* fluorite HfO2: GGA-PBEsol density ρ 10.90 g/cm^3, mean nearest-neighbour distance 2.184 Å, a-axis length 5.044 Å, avg. NN distance at the Hf site (8 neighbors) 2.184 Å [experiment: density 10.43 g/cm³ (cubic), a = 5.12 Å (fluorite)]
* Ni2Co4Al3 (P-3m1): r2SCAN+rVV10 DOS near EF (about ±0.2 eV) 0.596 states/eV per atom, spin polarization near the Fermi level -47.13 %, maximum atom-resolved spin moment 1.533 μB
* Ba2ZnS3 (Pnma): GW (G0W0@r2SCAN) calculated lowest direct band-gap energy E_dir 3.261 eV [experiment: band gap 3.18 eV (powder, optical absorption spectrum)]
* RuAgPtNiAl4 (Pmmm): vdW-DF-C09 DOS near EF (about ±0.2 eV) 0.302 states/eV per atom
* ordered Zr0.5Ti0.5O2 (P-421m): GGA-PBEsol (remark: without LO-TO splitting) highest Γ-point phonon frequency 783 cm^-1 [experiment: Zr0.5Ti0.5O2 (zirconium titanate, Zr/Ti disordered, Pbcn): highest zone-centre phonon 790 cm⁻¹ (powder, Raman spectroscopy)]
* In3Ga3Sb2As4 (P3m1): PET-MAD-S 1.6 (machine-learned potential) bulk modulus B 52 GPa
* Fe3Co4Sn2 (P-3m1), in the unit cell of Fe3Co4Ge2: LDA magnetization M 1.25 μB/atom
* TlRhCrO6 (P312): SOGGA DOS near EF (about ±0.2 eV) 0.498 states/eV per atom, maximum atom-resolved spin moment 1.009 μB
* La2CrCu3P4 (P-4m2): MACE-MPA-0 (machine-learned potential) enthalpy of formation -0.67 eV atom⁻¹
* CsAgBr2Cl (I4/mmm): GGA-PBEsol bulk modulus B 32 GPa
* Sr2SiGeH12 (R-3m), -1.2% biaxial strain parallel to (0001): DD-RSH-CAM calculated bandgap energy 2.73 eV
* NaAg2AlF6 (Fm-3m), at 4.5 GPa: HSE06 me* 0.50 m_e
* CuAlSiTe4 (I-4): HSE06 enthalpy of formation -0.33 eV atom⁻¹
* thiourea (CH4N2S) phase VI (Pnma), under an applied pressure of 2 GPa: r2SCAN+D3(BJ) me* 1.67 m_e
* Sc5GaN6 (C2/m): r²SCAN (remark: doubtful) me* 0.32 m_e
* Y3ScO6 (R-3), at 8 GPa: HSE06 atomic volume 13.4 Å³/atom
* NiNbO3 (R-3c): PET-OMat-S (machine-learned potential) atomic volume 11.5 Å³/atom
* La4Ti3O12 (R-3), under an applied pressure of 3 GPa: HSE06 calculated lowest direct band-gap energy E_dir 4.623 eV [experiment: La4Ti3O12 (R-3) at ambient pressure: band gap 3.9 eV (powder, diffuse reflectance)]
* Ge2Te5 (C2/m): vdW-DF-C09 calculated bandgap energy 0.00 eV
* CsCl-type TiPd: LDA DOS near EF (about ±0.2 eV) 1.510 states/eV per atom, mean magnitude of the group velocity on the Fermi surface 3.685 10⁵ m/s
* Ti3Mo4 (I4/mmm), under an applied pressure of 2.5 GPa: LDA DOS near EF (about ±0.2 eV) 1.073 states/eV per atom
* Ba3Ti2MnO9 (P63/mmc): r²SCAN magnetization M 0.20 μB/atom
* CdPb7Te8 (R3m): r²SCAN enthalpy of formation -0.34 eV atom⁻¹
* ordered Mo0.5W0.5C (P-6m2): GGA-PBEsol bulk modulus B 391 GPa [experiment: Mo0.5W0.5C (alloy, P-6m2): bulk modulus 399.9 GPa (in situ high-pressure XRD)]